{"compound": "spinel ZnGa2O4", "space_group": "Fd-3m", "method": "GGA-PBEsol", "mean atomic volume [A^3/atom]": 10.4}
{"compound": "CdSnAsSb", "space_group": "I212121", "method": "GGA-PBEsol", "mean atomic volume [A^3/atom]": 31.0}
{"compound": "Mn2Pd12BiSb", "space_group": "I4/mmm", "method": "GGA-PBEsol", "mean atomic volume [A^3/atom]": 15.3}
{"compound": "rock-salt LiI", "method": "PET-MAD-S 1.6 (machine-learned potential)", "mean atomic volume [A^3/atom]": 26.8, "lab value": "volume = 27.00 Å³/atom (diffraction)"}
{"compound": "Pb4SnS4Se", "space_group": "I4mm", "method": "r²SCAN", "mean atomic volume [A^3/atom]": 26.8}
{"compound": "BaPdSe2", "space_group": "Cmcm", "method": "GGA-PBEsol", "mean atomic volume [A^3/atom]": 27.5}
{"compound": "Au4Ag2Cd3", "space_group": "C2/m", "method": "HSE", "mean atomic volume [A^3/atom]": 18.8}
{"compound": "La4AgAl", "space_group": "P4/mmm", "method": "r2SCAN+SOC", "mean atomic volume [A^3/atom]": 30.3}
{"compound": "TiCuAl5", "space_group": "Cm", "method": "EAM (force field)", "mean atomic volume [A^3/atom]": 16.2}
{"compound": "LiPoO2Br", "space_group": "P21/m", "method": "GGA-PBEsol", "mean atomic volume [A^3/atom]": 18.5}
{"compound": "Co3Pd", "space_group": "P-6m2", "method": "GGA-PBEsol", "mean atomic volume [A^3/atom]": 11.6}
{"compound": "La3YSb4", "space_group": "Cmmm", "method": "r²SCAN", "mean atomic volume [A^3/atom]": 34.0}
{"compound": "monoclinic BaBiO3", "space_group": "C2/m", "method": "MACE-MPA-0 (machine-learned potential)", "mean atomic volume [A^3/atom]": 17.2, "lab value": "volume = 16.35 Å³/atom (diffraction)"}
{"compound": "CrNi4", "space_group": "I4/m", "method": "r²SCAN", "mean atomic volume [A^3/atom]": 10.5}
{"compound": "Mg2SeCl2", "space_group": "P-3m1", "method": "r2SCAN+D3(BJ)", "mean atomic volume [A^3/atom]": 21.3}
{"compound": "TiPt8", "space_group": "I4/mmm", "method": "PET-OMAD-S (machine-learned potential)", "mean atomic volume [A^3/atom]": 14.9, "lab value": "volume = 14.96 Å³/atom (diffraction)"}